First-principles data

| Crystal | Space group | Case | Functional | Remark | Result | expt. |
|---|---|---|---|---|---|---|
| LaBi17Sc6O36 | P1 | - | r2SCANh | - | theoretical electronic band gap 3.55 eV | - |
| Na3Au2Sn | Fmm2 | - | a learned potential, on slabs that it relaxed and DFT didn't | - | mean surface energy γ of the equilibrium morphology (slabs relaxed by ML force field, not by DFT) 0.49 J/m^2; percentage area of the dominant form in the equilibrium habit, from slabs optimised with a machine-learned interatomic potential and not DFT 42 %; Wulff shape flatness (MLIP-relaxed slabs, no DFT relaxation) 1.133; elongation of the Wulff polyhedron based on surface slabs relaxed by a machine-learned force field instead of DFT 1.02; Wulff shape sphericity (MLIP-relaxed slabs, no DFT relaxation) 0.93 | - |
| BiIn7Se20 | Cm | - | r2SCAN+rVV10 | - | enthalpy of formation -0.39 eV atom⁻¹ | - |
| Ce4OsGa | C2/c | - | r2SCAN+rVV10 | the magnetic order is undecided | maximum local magnetic moment 0.45 μ_B; μ_0M_s 0.13 T; abs(P(E_F)) 24 %; min(E_non-FM) − E_FM 1 meV per magnetic atom | - |
| TlCu2Te2 | I4/mmm | - | r2SCAN+rVV10 | - | K_0 40 GPa | - |
| Ca3BN3 | P4/mmm | - | DD-RSH-CAM | - | theoretical lowest direct band-to-band transition energy minus band gap in DD-RSH-CAM 0.01 eV | - |
| Y2Pt3In5 (010) surface | Cmc2_1 | - | r2SCAN meta-GGA | - | γ_surf 1.02 J/m^2 | - |
| ZnGaAlS4 (101) surface | I-4 | - | r2SCAN meta-GGA | - | γ_surf 0.73 J/m^2 | - |
| Zn2GeTe4 | I-42m | V(Ge)⁰, Ge-rich | r2SCAN+rVV10 | - | formation energy E_f 1.25 eV | - |
| ZrTa3N6 | P2_1/m | - | r2SCAN meta-GGA | - | modulus of rigidity (G) 151 GPa; elastic modulus (E) 386 GPa | - |
| Mg3Pd3Zn2 (10-11) surface | R3m | sites: 1 | RPA, on RPBE's structures | - | E_ads(O) from the RPA -1.03 eV; OH adsorption energy (RPA) -1.31 eV; atomic oxygen adsorption energy minus OH adsorption energy within the random-phase approximation (RPA) 0.28 eV | - |
| PaSbO5 | C2/c | (13-2) surface | r2SCAN meta-GGA | - | γ_surf 1.11 J/m^2 | - |
| La3IrPt | C2/m | (201) surface | r2SCAN meta-GGA | - | γ_surf 0.84 J/m^2 | - |
| Pt5Cu4Ge | P4/m | (121) surface, slab: large | r2SCAN meta-GGA | - | DFT-r2SCAN H2O adsorption energy -0.48 eV; DFT-r2SCAN NH3 adsorption energy -0.85 eV; H2O adsorption energy minus NH3 adsorption energy with the r2SCAN meta-GGA functional 0.368 eV | - |
| Nb5GaSn2 | I4/mcm | (210) surface | r2SCAN+rVV10 | - | WF 3.96 eV | - |
| TiV2O4 | Fd-3m | - | HSE06 hybrid DFT | - | theoretical electronic band gap 1.95 eV | - |
| Ca3(BO3)P | P6_3/mmc | - | r2SCAN meta-GGA | - | net magnetization 0.00 μB/atom | - |
| Pb5Zr4TiO15 | Cm | - | derived from HSE06, and from the study of self-trapping (r2SCAN, with the carrier's self-interaction removed), with any spin-orbit correction | - | theoretical E_g (incl. any SOC shift) − small electron polaron level depth 1.96 eV | - |
| NaB6 (111) surface | Pm-3m | - | r2SCAN meta-GGA | - | WF 5.24 eV | - |
| ordered Sr0.5Ca0.5AlSiN3 | P1 | - | r2SCAN meta-GGA | - | net magnetization 0.00 μB/atom | - |
| DyRhIn | P-62m | - | r2SCAN+rVV10 | - | enthalpy of formation -0.86 eV atom⁻¹ | - |
| Pb(HCO2)2 | P2_12_12_1 | - | HSE06 hybrid DFT | - | theoretical minimum direct band gap 5.23 eV; theoretical band gap including spin-orbit coupling 4.71 eV | - |
| AgIn3As2Te2 | P-4m2 | V(Ag)⁰ | r2SCAN+rVV10 | - | ΔM_tot per vacancy 0.00 μ_B | - |
| ordered Zr0.5Ti0.5As (10-11) surface | P6_3mc | - | r2SCAN meta-GGA | - | γ_surf 1.30 J/m^2 | - |
| HT-clinoenstatite MgSiO3 | - | - | r2SCAN meta-GGA | - | K_0 120 GPa | bulk modulus 104 GPa (clinoenstatite HP-C2/c, high-pressure phase) |
| Li3V6O16 | Pm | - | r2SCAN meta-GGA | - | enthalpy of formation -2.54 eV atom⁻¹ | - |
| BaNi2P4 (121) surface | Immm | no spin | r2SCAN meta-GGA | - | WF 3.87 eV | - |
| ZrFeSi | Pnma | (102) surface | r2SCAN+rVV10 | - | γ_surf 2.68 J/m^2 | - |
| NdBrF2 | R-3m | - | HSE06 hybrid DFT | 4f levels left out | theoretical electronic band gap 6.24 eV | - |
| Y5Sb4Se | Immm | - | r2SCAN+rVV10 | - | modulus of rigidity (G) 44 GPa; elastic modulus (E) 108 GPa | - |
| Zn(IO3)2 | P2_1 | - | HSE06 hybrid DFT | - | theoretical minimum direct band gap 4.96 eV; theoretical band gap including spin-orbit coupling 4.87 eV; ρ_calc 4.98 g/cm3; decomposition energy (negative if stable) -91 meV atom⁻¹ | optical gap 3.9 eV (at room temperature, by optical absorption); Zn(IO3)2 (phase not stated): density 5.063 g/cm³ (278 K) |
| AuGaTe2 | I-42d | no spin | r2SCAN+rVV10 | - | mean atomic volume 29.6 Å^3/atom | - |